| Compound | Symmetry | measured | Method | Remark | Result |
|---|---|---|---|---|---|
| C5H6O3 | P2_1/c, #14 | - | HSE | - | computed E_g (direct) 5.62 eV; computed band gap in the presence of spin-orbit coupling 5.53 eV |
| C9H16CuN2O7 | P-1 | - | HSE | - | computed E_g (direct) 4.52 eV |
| CoCrCl6 | C2, #5 | - | HSE | - | computed E_g (direct) 3.35 eV |
| C28H18N4O4S4 | P-1, #2 | - | HSE | - | computed E_g (direct) 2.06 eV; computed band gap in the presence of spin-orbit coupling 1.89 eV |
| ZrP2S6 | R3, #146 | - | HSE | - | computed E_g (direct) 2.78 eV; computed band gap in the presence of spin-orbit coupling 2.70 eV |
| o-HoMnO3 | - | HoMnO3 (P63cm): optical gap = 1.35 eV (powder, absorption edge) | HSE | 4f levels left out | computed E_g (direct) 1.93 eV |
| C10H10N2O4 | P-1 | - | HSE | - | computed E_g (direct) 4.02 eV; computed band gap in the presence of spin-orbit coupling 3.94 eV |
| MgUF5 | C2/c, #15 | - | HSE | - | computed E_g (direct) 2.57 eV |
| CsIrWO6 | Imma, #74 | - | HSE | - | computed E_g (direct) 1.32 eV |
| Sr4MgFe2O6S2 | P-4m2 | - | r²SCAN | - | computed E_g (direct) 2.02 eV |
| ScZrTaO6 | P42nm | - | HSE | - | computed E_g (direct) 5.08 eV; computed band gap in the presence of spin-orbit coupling 4.90 eV; computed minimum direct band gap with spin-orbit coupling 5.00 eV |
| C24H16N8O12 | P-1, #2 | - | HSE | - | computed E_g (direct) 3.07 eV; computed band gap in the presence of spin-orbit coupling 3.03 eV |
| Li3Ho2YTe6 | C2/m, #12 | - | HSE | 4f levels left out | computed E_g (direct) 2.24 eV; computed band gap in the presence of spin-orbit coupling 1.28 eV; computed minimum direct band gap with spin-orbit coupling 2.12 eV |
| KCaAs | P4/nmm, #129 | - | HSE | - | computed E_g (direct) 2.34 eV; computed band gap in the presence of spin-orbit coupling 2.13 eV |
| NdMo2SbO9 | C2/c | - | HSE | 4f levels left out | computed E_g (direct) 4.33 eV; computed band gap in the presence of spin-orbit coupling 4.27 eV; computed minimum direct band gap with spin-orbit coupling 4.32 eV |
| LiFeBr4 | I-4, #82 | - | HSE | - | computed E_g (direct) 3.03 eV |